formula, functional, lattice constant a [Å], lattice constant b [Å], lattice constant c [Å], measured
orthorhombic SiP, LAK, 3.544, 20.694, 14.404, "a = 3.526, b = 20.563, c = 13.666 Å (293 K, diffraction, on the paper's own axes)"